DFT results

| Compound | Symmetry | Case | Method | Remark | Result | experiment |
|---|---|---|---|---|---|---|
| PbAl₂HfO₆ | #121 | - | PBEsol | - | volume 10 Å³ per atom | - |
| ordered SnS₁.₅Se₀.₅ | #156 | - | PBE+D3(BJ) | - | volume 23 Å³ per atom | - |
| barium titanium trisulfide | #38 | - | SevenNet-l3i5 (machine-learned potential) | - | volume 23 Å³ per atom | BaTiS3 (P63/mmc): volume 22.92 Å³/atom (diffraction) |
| Nb₃Al₃C₅ | #194 | - | SevenNet-0 (machine-learned potential) | - | energy of formation -0.4 eV per atom | - |
| B2 cobalt monosilicide | - | +3.6% (111) biaxial strain, out-of-plane dimension fixed | PET-OMat-S (machine-learned potential) | - | energy relative to the unstrained cell 35.51 meV/atom; mean in-plane stress, positive in tension 13.45 GPa | - |
| CdIn₂Se₂Te₂ | #40 | - | PBE | doubtful: the gap is so narrow that the bands may be inverted | hole mass (harmonic mean over directions) 0.153 m_e | - |
| bcc elemental iron | #229 | - | PBE | - | density of states within about 0.2 eV of the Fermi level 0.963 states/eV per atom; mean Fermi velocity 3.947 10⁵ m/s; spin polarisation near the Fermi level 47.38 %; largest spin moment on one atom 2.232 μB | ordered moment 2.18 μB (for Fe, net of 3d and 4s parts, neutron diffraction) |
| ordered Na₀.₅Li₀.₅NbO₃ | #146 | -0.75% (11-20) biaxial strain | HSE06@PBE | - | calculated band gap 5.0 eV | - |
| hcp Pd | P63/mmc | - | r2SCAN | doubtful | density of states at the Fermi level 2.282 states/eV per atom | - |
| hexagonal germanium(IV) oxide | - | under uniaxial strain of +1.5% in the [11-20] direction | HSE06 | - | calculated band gap 5.1 eV | unstrained GeO2 (hexagonal, quartz type, P3121): band gap 6.6 eV |
| RbCuScN2 | P-4m2 | - | LDA | - | density of states within about 0.2 eV of the Fermi level 0.453 states/eV per atom; spin polarisation near the Fermi level 23.61 %; largest spin moment on one atom 0.226 μB | - |
| Dy₃Ni₂Si₂ | #57 | - | PBE | - | energy of formation -0.7 eV per atom | - |
| TaWNb₂P₄ | #38 | - | r2SCAN | - | density 9.027 g/cm³; mean distance to the nearest neighbour 2.496 Å; lattice constant a 3.302 Å; lattice constant b 6.551 Å; lattice constant c 11.47 Å; mean distance from the Nb site to its 6 nearest neighbours 2.524 Å | - |
| rock-salt SnSe | Fm-3m | - | r2SCAN | - | volume 27 Å³ per atom | volume 27.27 Å³/atom (diffraction) |
| ordered Cd₀.₇₅Zn₀.₂₅Se | #6 | under uniaxial strain of +2.4% in the [100] direction | PBEsol | - | hole mass (harmonic mean over directions) 0.173 m_e; energy relative to the unstrained cell 3.046 meV/atom; uniaxial stress, positive in tension 1.666 GPa | - |
| ordered Cd₀.₂Zn₀.₈S | #160 | under uniaxial strain of -1% in the [0001] direction | PET-OMat-S (machine-learned potential) | - | energy relative to the unstrained cell 0.739 meV/atom; uniaxial stress, positive in tension -1.089 GPa | - |
| BaFe2TiO6 | R3 | - | revPBE | doubtful: it includes the strain energy of another functional's geometry | energy of formation -1.9 eV per atom | - |
| Ti5Al2C3 | R-3m | - | PBE | - | lattice constant a 3.075 Å; lattice constant c 48.57 Å; density 4.125 g/cm³; mean distance to the nearest neighbour 2.262 Å | a = 3.064, c = 48.23 Å (powder, X-ray diffraction) |
| ordered Zr₀.₂Ti₀.₈N | #166 | - | PET-OMat-S (machine-learned potential) | - | bulk modulus 263 GPa | - |
| Pb3ZrTi2O9 | P4/mmm | - | MACE-MPA-0+D3(BJ) (machine-learned potential) | - | energy of formation -2.5 eV per atom | - |
| HgZnS2 | P3m1 | -2.4% biaxial strain in the (0001) plane | PBE+U | - | energy relative to the unstrained cell 8.869 meV/atom; mean in-plane stress, positive in tension -2.428 GPa | - |
| SnGeGaSb₃Se₈ | #6 | - | r2SCAN | - | density of states within about 0.4 eV of the Fermi level 0.253 states/eV per atom | - |
| Pb₅Si₃ | #160 | - | LAK | - | calculated band gap 0.0 eV | - |
| barium tritelluride | #113 | under uniaxial strain of +2.4% in the [100] direction | PET-OMat-S (machine-learned potential) | - | energy relative to the unstrained cell 1.316 meV/atom; uniaxial stress, positive in tension 0.519 GPa | - |
| Pb₂TiSnO₆ | #225 | - | AM05 | - | energy of formation -1.8 eV per atom | - |
| AgAl₃ | #12 | +0.8% (001) biaxial strain | PBEsol | - | lattice constant a 18.66 Å; lattice constant b 2.945 Å; lattice constant c 4.807 Å; density 4.781 g/cm³; mean distance to the nearest neighbour 2.751 Å; shortest distance from Al to its first shell of neighbours 2.735 Å | - |
| diantimony tritelluride | - | 2D sheet | revPBE | - | ionization potential 5.0 eV | - |
| VW₂CN₂ | #8 | - | PBEsol | - | calculated band gap 0.0 eV | - |
| TiNbO₄ | #119 | under uniaxial strain of +1.6% in the [110] direction | HSE06 | - | largest spin moment on one atom 0.614 μB | - |
| HgSnSTe | #123 | at a pressure of 1.5 GPa | PET-OMat-S (machine-learned potential) | - | volume 27 Å³ per atom | - |
| AuAg₃In₂ | #187 | - | LDA | - | density of states within about 0.2 eV of the Fermi level 0.232 states/eV per atom | - |
| GeTi2O6 | C2 | - | MACE-MPA-0 (machine-learned potential) | without LO-TO splitting | top optical phonon 882 cm⁻¹ | - |